{"formula": "zinc-blende Si₀.₅Ge₀.₅", "case": "(001) plane strained biaxially by +1%", "xc": "PBEsol", "remark": "without LO-TO splitting", "highest optical phonon frequency at Γ [cm-1]": 402, "experimental value": "Si0.5Ge0.5 (diamond-type random alloy, Fd-3m): highest zone-centre phonon 490 cm⁻¹ (film, 300 K, Raman scattering)"}
{"formula": "cubic bismuth scandium oxide", "sg": "Pm-3m", "xc": "PBE", "calculated band gap [eV]": 0.72}
{"formula": "cubic silver(I) selenide", "sg": "Fm-3m", "case": "ε_biax = +2.4% in the (001) plane, all other strains zero", "xc": "PET-OMAD-S (machine-learned potential)", "frequency of the lowest Γ-point optical mode (negative values denote imaginary frequencies) [cm-1]": 43.93}
{"formula": "VNbO4", "sg": "Cmmm", "case": "+3% uniaxial strain along [010]", "xc": "PBE", "calculated band gap [eV]": 0.00}
{"formula": "hexagonal niobium monophosphide", "sg": "P6₃/mmc", "case": "relaxed from the NiAs structure type", "xc": "PET-MAD-S 1.6 (machine-learned potential)", "Debye temperature from elastic wave velocities [K]": 547.0}
{"formula": "monoclinic ordered Ga₀.₂₅Al₀.₇₅N", "sg": "Pm", "case": "uniaxial strain ε = +3.6% along [100]", "xc": "HSE06@PBE", "calculated band gap [eV]": 4.59, "experimental value": "Ga0.25Al0.75N (alloy, wurtzite, P63mc): band gap 5.25 eV (film, 300 K, deep-UV photoluminescence)"}
{"formula": "monoclinic HfVO₄", "sg": "Pc", "case": "cell parameters taken from HfWO₄", "xc": "PBEsol", "net magnetic moment μ [μB/atom]": 0.17}
{"formula": "rhombohedral ordered Ga₀.₅Al₁.₅O₃", "sg": "R3", "case": "uniaxially strained by +2% along [11-20], zero transverse strain", "xc": "HSE06@PBE", "calculated E_g (direct) [eV]": 6.391, "experimental value": "Ga0.5Al1.5O3 (alloy, R-3c): band gap 7.88 eV (film, XPS energy-loss onset)"}
{"formula": "monoclinic SrZrNi₄P₄", "sg": "C2/m", "case": "(100) plane strained biaxially by -0.5%", "xc": "PET-OMat-S (machine-learned potential)", "E_strain [meV atom⁻¹]": 0.490, "average in-plane normal stress (+ tensile, − compressive) [GPa]": -1.077}
{"formula": "Ni2CuSn", "sg": "Amm2", "xc": "PET-OMat-S (machine-learned potential)", "enthalpy of formation [eV per atom]": -0.12}
{"formula": "rhombohedral silver hydrogen fluoride", "sg": "R-3m", "xc": "PBEsol", "remark": "doubtful", "hole effective mass m_h* harmonically averaged over directions [m_e]": 5.069}
{"formula": "rhombohedral TaNb₃C₃", "sg": "R3m", "case": "(0001) plane strained biaxially by +0.5%", "xc": "PBE", "V/N [Å^3/atom]": 12.6}